When a freestanding sheet of GeSb2Te4 [R3m] (1L nanosheet) is calculated with HSE03, the calculated minimum direct band gap is 0.641 eV.
We ran GGA-PBE on Ta3NbAs3P [C2] and found that its calculated E_gap is 0.00 eV.
We ran GGA-PBEsol on the (11-20) TaSiC2 surface [P63mc] (8.0 Å thick layer) and found that its mean nearest-neighbour distance is 1.904 Å, its slab thickness d between the centres of the outermost atoms is 6.598 Å and its minimum nearest-neighbour distance is 1.810 Å.
We ran HSE06+D3(BJ) on the (010) InAl2AsSb2 surface [Cm] (6.6 Å thick layer) and found that its VBM depth below vacuum is 5.33 eV.
When SrCaScVO6 [I-4] is calculated with PW91, the maximum phonon frequency at Γ (simulation cell) is 778.2 cm-1.
When the (10-10) FeSb surface [P63/mmc] (10.3 Å thick layer) is calculated with GGA-PBE, the workfunction is 4.39 eV.
When the (010) TaVO5 surface [P21/m] (9.3 Å thick layer) is calculated with GGA-PBEsol, the VBM depth below vacuum is 6.37 eV.
We ran DFT-LDA on P substituting for N in Ti2MoCN2 [P-6m2] (1 in 8) and found that its density of states within about 0.4 eV of the Fermi energy is 0.568 states/eV per atom.
When the (010) surface of Pb2STe [C2/m] (4.4 Å film) is calculated with GGA-PBEsol, the mean nearest-neighbour distance is 2.774 Å, the slab thickness d between the centres of the outermost atoms is 2.325 Å and the minimum nearest-neighbour distance is 2.692 Å.
When W substituting for Re in cubic ReO3 [Pm-3m] (1 in 8) is calculated with GGA-PBEsol, the density of states within about 0.4 eV of the Fermi energy is 0.240 states/eV per atom.
We ran rev-vdW-DF2 on a v(In)^{×} center (site 2 of 3) in In3GaSe4 [P3m1] (32-atom host supercell) (remark: doubtful) and found that its net magnetic moment of the simulation cell (spin only) is 0.333 μ_B and its maximum local spin moment is 0.060 μ_B.
When BaSeO3 [P21/m] is calculated with GGA-PBE, the calculated E_gap is 3.85 eV.
When the (010) Ge2BiSbTe5 surface [Cm] (12.1 Å thick layer) is calculated with DFT-LDA, the VBM depth below vacuum is 4.78 eV.
We ran r2SCAN meta-GGA on the (010) surface of Al2In2BP5 [Cm] (7.7 Å film) and found that its VBM depth below vacuum is 5.64 eV.
We ran PET-OMat-S (machine-learned potential) on a v(Ti)^{×} center (site 1 of 3) in Ba2SrTi3O9 [Amm2] (vs. pure elements, 30 atoms/cell) and found that its E_f is 13.94 eV.
When a freestanding sheet of PtPBr [P3m1] (3L) is calculated with DFT-LDA, the calculated E_gap is 0.46 eV.
We ran MACE-MPA-0 (machine-learned potential) on CdAg [P-6m2] and found that its atomic volume is 19.6 A^3/atom. In experiments on CdAg (Pm-3m), the volume is 18.46 Å³/atom (diffraction).
We ran MACE-MPA-0 (machine-learned potential) on rocksalt SiC and found that its atomic volume is 8.5 A^3/atom. Experiment gives SiC (R3m) a volume of 10.34 Å³/atom (diffraction).
We ran PBE+SOC on the (110) zincblende SnGe surface (film thickness: 10.8 Å, termination: H) and found that its electron affinity χ is 3.89 eV.
We ran GGA-PBEsol on a v(Te)^{×} center (site 2 of 4) in a sheet of Sb4AsTe4Br (20-atom host supercell) (remark: doubtful) and found that its net magnetic moment of the simulation cell (spin only) is 0.217 μ_B and its maximum local spin moment is 0.049 μ_B.
We ran DFT-LDA on the (11-20) Ga4AlP5 surface [R3m] (3.8 Å thick layer) and found that its electron affinity χ is 4.04 eV.
We ran r2SCAN+D3(BJ) on a sheet of SnGeSe4 [P2/m] (2 layers) and found that its calculated minimum direct band gap is 0.635 eV.
We ran SevenNet-0 (machine-learned potential) on Sn4As3P [Pm-3m] and found that its formation energy per atom is -0.06 eV per atom.
We ran r2SCAN meta-GGA on Pt3NiSi4 [P21/m] and found that its length of lattice vector a is 5.481 Å, its b lattice parameter is 3.533 Å, its cell parameter along the c axis is 11.81 Å, its mass density is 10.98 g/cm^3, its mean nearest-neighbour distance is 2.363 Å and its conventional-cell β is 90.22 deg.
We ran GGA-PBE on Be2ZnCdO4 [Pm] (remark: doubtful: it includes the strain energy of another functional's geometry) and found that its energy relative to the composition-weighted average of BeZnO2 and BeCdO2 in their Pmn21 forms is 35.97 meV atom⁻¹.
We ran HSE06@PBE on Cd3HgS2Se2 [Cm] and found that its calculated minimum direct band gap is 1.079 eV.
When InGaPSb [R3m] is calculated with r2SCAN+D3(BJ), the density of states within about 0.4 eV of the Fermi energy is 0.119 states/eV per atom.
When hexagonal InN is calculated with HSEsol, the calculated E_gap is 0.63 eV. In experiments on it, the band gap is 0.7 eV (wurtzite, 298 K, approximate).
When the (100) PdAu3 surface [I4/mmm] (4.1 Å thick layer) is calculated with EAM (force field), the surface energy is 1.18 J/m².
We ran r2SCAN meta-GGA on the (100) Pd2GeSi surface [Pmn21] (6.9 Å thick layer) and found that its density of states within about 0.2 eV of the Fermi energy is 0.338 states/eV per atom.
We ran GGA-PBEsol on Ba2TiSnO6 [Fm-3m] and found that its maximum phonon frequency at Γ (simulation cell) is 740.8 cm-1.
We ran GGA-PBEsol on WTeMo2O12 [P4] and found that its mass density is 5.461 g/cm^3, its mean nearest-neighbour distance is 1.852 Å, its length of lattice vector a is 5.241 Å, its cell parameter along the c axis is 7.698 Å, its average distance between W and its 5 nearest neighbours is 1.896 Å and its average distance between Te and its 5 nearest neighbours is 1.910 Å.